With PBEsol, we obtain for GaB2N2P (I-4m2) (at 3 GPa) a calculated smallest direct gap of 0.794 eV. With r2SCAN+SOC, we obtain for Lu2 O3 (Pbcn, #60) a calculated smallest direct gap of 4.500 eV. Measurements on Lu2 O3 (Ia-3) find a band gap of 5.5 eV (optical edge). With revPBE0, we obtain for Ba1 S3 (P-421m, #113) (+0.5% (001) biaxial strain) a calculated smallest direct gap of 3.305 eV. In experiments on Ba1 S3 (P-421m), the optical gap is 2.6 eV (give or take 0.1, at room temperature, from a Tauc plot of transmittance, on a polycrystalline film). Calculations on B3 O6 P1 (C2, #5) with PBEsol yield a calculated smallest direct gap of 4.703 eV.